DFT results

DFT-LDA run on Au4In2Sn3BiSb2 in I-42m finished: DOS near EF (about ±0.4 eV) = 0.443 states/eV per atom
DFT (r2SCAN) run on Cs2SrF4 in I4/mmm, #139 (remark: without LO-TO splitting) finished: highest Γ-point phonon frequency = 372 1/cm
MACE-MPA-0 (machine-learned potential) run on AgLa2Y in P4mm, #99 finished: atomic volume = 30.7 Å^3/atom
MS2 run on MgGa2Se4 in P-42m, #111 finished: calculated VBM–CBM gap = 1.73 eV [measured: MgGa2Se4 (defect chalcopyrite-like, tetragonal, I-4): band gap 2.96 eV (powder, 300 K, UV-Vis-NIR diffuse reflectance)]
BLYP run on Cd2Hg3STe4 in Cm, #8 finished: atomic volume = 37.2 Å^3/atom
LAK run on Zr2N2O in I4/mmm (remark: doubtful) finished: me* = 0.40 m0
DFT (PBEsol) run on Ta2WCN2 in Amm2 finished: atomic volume = 10.5 Å^3/atom
DFT (r2SCAN) run on ZrPbO4 in I-4m2 (remark: doubtful: the cell and its end members may not have kept one structure) finished: alloy formation enthalpy from the I41/amd parent compounds PbO2 and ZrO2 = 23.48 meV/atom
DFT (PBEsol) run on Ba5P4 in Cmce, #64, biaxial ε∥ = +1.5%, (001) plane finished: calculated VBM–CBM gap = 0.83 eV
DFT (r2SCAN) run on Sc8S5O7 in C2, #5 finished: atomic volume = 16.2 Å^3/atom
r²SCAN+D3(BJ) run on CsHO in Cmc21, -3% biaxial strain in the (001) plane finished: atomic volume = 17.6 Å^3/atom
DFT (PBEsol) run on Ca4As2HI in R-3m, #166 finished: me* = 0.57 m0
DFT (PBEsol) run on ordered Ta0.75Nb0.25As in C2, #5 finished: aggregate shear-wave velocity VS = 2.977 km/s, Debye temperature (elastic) = 383.0 K
DFT (PBEsol) run on Hg7Se6Te in R3m, #160, in the Cd7Se6Te lattice (remark: without LO-TO splitting) finished: highest Γ-point phonon frequency = 182 1/cm
r²SCAN-L run on NbGa in Cmcm, #63 finished: DOS near EF (about ±0.2 eV) = 0.273 states/eV per atom, Fermi velocity averaged over the Fermi surface = 4.056 10⁵ m/s
hybrid DFT (HSE06) run on PbMg2ZnSe4 in Pm finished: density = 4.786 g/cm³, mean nearest-neighbour distance = 2.559 Å, cell length a = 7.228 Å, unit cell dimension b = 4.205 Å, c = 7.329 Å, conventional unit cell angle β = 97.09 deg
MACE-MPA-0+D3(BJ) (machine-learned potential) run on SrAl2S4 in I422, #97 (remark: without LO-TO splitting) finished: highest Γ-point phonon frequency = 510 1/cm
r²SCAN+SOC run on CdN6 in C2, +1.2% uniaxial strain along [100] finished: atomic volume = 14.4 Å^3/atom
hybrid DFT (HSE06) run on Ba2FeLi in R3m, #160 (remark: not the ground state) finished: atomic volume = 44.1 Å^3/atom
M08-HX run on NaAg3ZrSe4 in P-43m, #215 finished: calculated VBM–CBM gap = 4.34 eV
DFT (PBEsol) run on Mg2ZnO3 in P4/nmm, -1.5% uniaxial strain along [100] finished: min. optical phonon freq. at Γ (imag. as negative) = 110.6 1/cm, average κL at room temperature = 14.77 W/m·K, κL (⊥ c, 300 K) = 16.96 W/m·K, κph ∥ c at room temperature = 10.39 W/m·K, direction-averaged lattice contribution to the thermal conductivity at room temperature with every element isotopically pure = 15.21 W/m·K
rev-vdW-DF2 run on Y3RuZn2 in P4/mmm, #123 finished: DOS near EF (about ±0.2 eV) = 0.811 states/eV per atom
HSE12 run on Mo3Ir in Pm-3n finished: atomic volume = 15.0 Å^3/atom
DFT (PBEsol) run on Ti3PbB in Pm-3m, #221 finished: atomic volume = 15.9 Å^3/atom
DFT-LDA run on NaRbTe in F-43m, #216 finished: formation energy = -0.90 eV/atom
hybrid DFT (HSE06) run on Sc6In2GaS3 in C2/m, #12 finished: bulk modulus B0 = 84 GPa
CAM-B3LYP run on PbLaAuSeTe2 in Cmcm, #63, in the PbLaAgSeTe2 lattice finished: calculated direct band gap = 3.918 eV
rVV10 run on In2PbBr6 in R3, #146 finished: bulk modulus B0 = 12 GPa
DFT (r2SCAN) run on AgPd in P4/nmm, 2 + 2 superlattice finished: phonon-limited basal-plane resistivity at room temperature = 3.754 uOhm cm, 300 K lattice-scattering resistivity along c = 3.877 uOhm cm, EPC constant λ = 0.141, electronic mean free path ℓ at room temperature = 29.82 nm
vdW-DF2 run on ZrSnSe2Te2 in P3m1, #156 finished: atomic volume = 33.0 Å^3/atom
PBEsol+D3(BJ) run on Rb2HgGeSe4 in I-42m, -1.5% biaxial strain in the (100) plane finished: strain energy = 2.585 meV/atom, mean in-plane stress (negative in compression) = -1.018 GPa
DFT (r2SCAN) run on Fr2Na3I2Cl3 in Cm (remark: doubtful) finished: mh* (harmonic average over directions) = 1.683 m0